Calculated properties

Experiment gives Co3Sn2S2 (rhombohedral shandite, R-3m) a = 5.376, c = 13.155 Å (hexagonal setting, powder XRD). Experiment gives Co3Sn2S2 (rhombohedral, R-3m) a density of 7.29 g/cm³ (123 K, calculated from X-ray cell). Calculations on shandite Co3Sn2S2 (spin polarization neglected) with DFT (PBE) yield an a-axis length of 5.381 angstrom, a unit cell dimension c of 13.16 angstrom, a ρ of 7.218 g/cc and a ⟨dNN⟩ of 2.315 angstrom.
With rev-vdW-DF2, we obtain for MoWSSe3 (P3m1) (-3% [0001] uniaxial strain) an a-axis length of 3.275 angstrom, a unit cell dimension c of 12.49 angstrom, a ρ of 7.857 g/cc, a ⟨dNN⟩ of 2.499 angstrom, a smallest first-neighbour distance of selenium of 2.537 angstrom and a maximum distance from Se to its first-shell neighbors of 2.539 angstrom.
When CeO (Fm-3m) at ambient pressure is measured, the density is 7.9 g/cm³. With DFT (PBEsol), we obtain for CeO (R3m) (at 9 GPa) (remark: not the ground state) an a-axis length of 3.738 angstrom, a unit cell dimension c of 17.96 angstrom, a ρ of 7.159 g/cc, a ⟨dNN⟩ of 2.246 angstrom, a smallest first-neighbour distance of cerium of 2.191 angstrom and a maximum distance from Ce to its first-shell neighbors of 2.443 angstrom.
With DFT (PBE), we obtain for LaIn2Sn (P4/mmm) an a-axis length of 4.732 angstrom, a unit cell dimension c of 4.941 angstrom, a ρ of 7.312 g/cc, a ⟨dNN⟩ of 3.346 angstrom, a smallest first-neighbour distance of lanthanum of 3.346 angstrom and a maximum distance from La to its first-shell neighbors of 3.421 angstrom.
Calculations on TiMoRh3Co3 (P4mm) ((001) biaxial strain, ε = -0.8%) with DFT (PBEsol) yield an a-axis length of 3.657 angstrom, a unit cell dimension c of 7.387 angstrom, a ρ of 10.58 g/cc, a ⟨dNN⟩ of 2.529 angstrom, a smallest first-neighbour distance of molybdenum of 2.468 angstrom and a maximum distance from Mo to its first-shell neighbors of 2.627 angstrom.
Calculations on BeZnO2 (P3m1) ((0001) biaxial strain, ε = +1.5%) with DFT (PBE) yield an a-axis length of 3.016 angstrom, a unit cell dimension c of 4.974 angstrom, a ρ of 4.509 g/cc, a ⟨dNN⟩ of 1.740 angstrom, a smallest first-neighbour distance of beryllium of 1.594 angstrom and a maximum distance from Be to its first-shell neighbors of 1.818 angstrom.
Experiment gives ZrSiS (P4/nmm) a = 3.544 Å (tetragonal) and a density of 4.96 g/cm³ (tetragonal, calculated from X-ray cell). Calculations on ZrSiS (P4/nmm) with DFT (PBEsol) yield an a-axis length of 3.521 angstrom, a unit cell dimension c of 8.028 angstrom, a ρ of 5.051 g/cc and a ⟨dNN⟩ of 2.588 angstrom.
As measured, unstrained In (A6, I4/mmm) has a density of 7.31 g/cm³ (298 K). Calculations on In (Im-3m) (-2% uniaxial strain along [111]) with DFT (PBE) yield an a-axis length of 3.790 angstrom, a ρ of 7.006 g/cc, a ⟨dNN⟩ of 3.220 angstrom, a smallest first-neighbour distance of indium of 3.220 angstrom, a maximum distance from In to its first-shell neighbors of 3.303 angstrom and a mean strain normal to the load axis of 0.833 %.
Calculations on PtCu4 (Immm) ((001) biaxial strain, ε = +1.6%) with DFT (PBEsol) yield an a-axis length of 2.707 angstrom, a unit-cell parameter b of 3.577 angstrom, a unit cell dimension c of 12.79 angstrom, a ρ of 12.05 g/cc, a ⟨dNN⟩ of 2.489 angstrom and a smallest first-neighbour distance of platinum of 2.588 angstrom.
With DFT (PBEsol), we obtain for Zr3Mo3GaSn (R3) (9 GPa) an a-axis length of 7.302 angstrom, a unit cell dimension c of 8.838 angstrom, a ρ of 9.154 g/cc, a ⟨dNN⟩ of 2.597 angstrom, a smallest first-neighbour distance of tin of 2.841 angstrom and a maximum distance from Sn to its first-shell neighbors of 2.946 angstrom.
Calculations on Al4Se3S (P3m1) with PBE+D3(BJ) yield an a-axis length of 3.684 angstrom, a unit cell dimension c of 16.12 angstrom, a ρ of 3.303 g/cc, a ⟨dNN⟩ of 2.418 angstrom, a smallest first-neighbour distance of sulfur of 2.352 angstrom and a maximum distance from S to its first-shell neighbors of 2.352 angstrom.
In the lab, unstrained Cu6Hg3As4S12 (R3) shows a = 13.73, c = 9.329 Å (diffraction). In the lab, unstrained Cu6Hg3As4S12 (aktashite, R3) shows a density of 5.5 g/cm³ (experimental density). With DFT (PBE), we obtain for aktashite (Cu6Hg3As4S12) (+1.5% [0001] uniaxial strain) an a-axis length of 13.90 angstrom, a unit cell dimension c of 9.601 angstrom, a ρ of 5.172 g/cc, a ⟨dNN⟩ of 2.346 angstrom, a smallest first-neighbour distance of sulfur of 2.295 angstrom and a maximum distance from S to its first-shell neighbors of 2.623 angstrom.
With DFT (PBEsol), we obtain for Ni2InSb (Fm-3m) an a-axis length of 6.303 angstrom, a ρ of 9.391 g/cc, a ⟨dNN⟩ of 2.729 angstrom, a smallest first-neighbour distance of indium of 2.729 angstrom and a maximum distance from In to its first-shell neighbors of 2.729 angstrom.
With DFT (PBE), we obtain for CdHg2SeTe2 (P3m1) an a-axis length of 4.602 angstrom, a unit cell dimension c of 11.26 angstrom, a ρ of 6.815 g/cc, a ⟨dNN⟩ of 2.791 angstrom, a smallest first-neighbour distance of mercury of 2.719 angstrom and a maximum distance from Hg to its first-shell neighbors of 2.860 angstrom.
With DFT (PBE), we obtain for HfSiC2 (P63mc) (+0.8% biaxial strain in the (0001) plane) an a-axis length of 3.341 angstrom, a unit cell dimension c of 11.16 angstrom, a ρ of 7.097 g/cc, a ⟨dNN⟩ of 1.985 angstrom, a smallest first-neighbour distance of silicon of 1.903 angstrom and a maximum distance from Si to its first-shell neighbors of 2.013 angstrom.
With DFT (PBE), we obtain for Zr2OsCu (P4/mmm) (-1.6% [110] uniaxial strain) an a-axis length of 3.242 angstrom, a unit cell dimension c of 6.687 angstrom, a ρ of 10.31 g/cc, a ⟨dNN⟩ of 2.815 angstrom, a smallest first-neighbour distance of copper of 2.825 angstrom and a maximum distance from Cu to its first-shell neighbors of 2.864 angstrom.
With DFT (r2SCAN), we obtain for Sc2InAl2N5 (Immm) (-3% [100] uniaxial strain) an a-axis length of 3.001 angstrom, a unit-cell parameter b of 4.493 angstrom, a unit cell dimension c of 15.41 angstrom, a ρ of 5.254 g/cc, a ⟨dNN⟩ of 2.092 angstrom and a smallest first-neighbour distance of scandium of 2.103 angstrom.
Calculations on Ge3SiO8 (C2/m) (+1% [001] uniaxial strain) with DFT (r2SCAN) yield an a-axis length of 8.655 angstrom, a unit-cell parameter b of 5.647 angstrom, a unit cell dimension c of 4.406 angstrom, a ρ of 5.767 g/cc, a ⟨dNN⟩ of 1.824 angstrom and a smallest first-neighbour distance of germanium of 1.853 angstrom.
Measurements on unstrained MgTe (P63mc) find a = 4.54, c = 7.395 Å. Measurements on unstrained MgTe (wurtzite, P63mc) find a density of 3.85 g/cm³. With DFT (PBE), we obtain for wurtzite MgTe ((0001) biaxial strain, ε = -1%) an a-axis length of 4.562 angstrom, a unit cell dimension c of 7.563 angstrom, a ρ of 3.701 g/cc, a ⟨dNN⟩ of 2.804 angstrom, a smallest first-neighbour distance of magnesium of 2.804 angstrom and a maximum distance from Mg to its first-shell neighbors of 2.820 angstrom.
As measured, TiO2 (rutile, P42/mnm) at ambient pressure has a = 4.586, c = 2.954 Å and a density of 4.1 g/cm³ (powder). With DFT (PBE), we obtain for rutile TiO2 (P42/mnm) (6 GPa) an a-axis length of 4.594 angstrom, a unit cell dimension c of 2.953 angstrom, a ρ of 4.255 g/cc, a ⟨dNN⟩ of 1.950 angstrom, a smallest first-neighbour distance of titanium of 1.950 angstrom and a maximum distance from Ti to its first-shell neighbors of 1.975 angstrom.
With DFT (PBEsol), we obtain for Ba2SrTi3O9 (Amm2) ((001) biaxial strain, ε = +0.8%) an a-axis length of 3.967 angstrom, a unit-cell parameter b of 5.651 angstrom, a unit cell dimension c of 16.77 angstrom, a ρ of 5.741 g/cc, a ⟨dNN⟩ of 2.071 angstrom and a smallest first-neighbour distance of titanium of 1.872 angstrom.
With DFT (PBE), we obtain for Ni3Cu3Sn2 (Pmm2) (-1% biaxial strain in the (001) plane) an a-axis length of 4.265 angstrom, a unit-cell parameter b of 5.375 angstrom, a unit cell dimension c of 4.746 angstrom, a ρ of 9.220 g/cc, a ⟨dNN⟩ of 2.602 angstrom and a smallest first-neighbour distance of copper of 2.549 angstrom.
With DFT (PBEsol), we obtain for Mo6AlPt (Pm-3) an a-axis length of 4.943 angstrom, a ρ of 10.97 g/cc and a ⟨dNN⟩ of 2.514 angstrom.
Calculations on WMoGeSi3 (Amm2) with DFT (PBE) yield an a-axis length of 4.603 angstrom, a unit-cell parameter b of 4.600 angstrom, a unit cell dimension c of 7.968 angstrom, a ρ of 8.597 g/cc, a ⟨dNN⟩ of 2.622 angstrom and a smallest first-neighbour distance of germanium of 2.642 angstrom.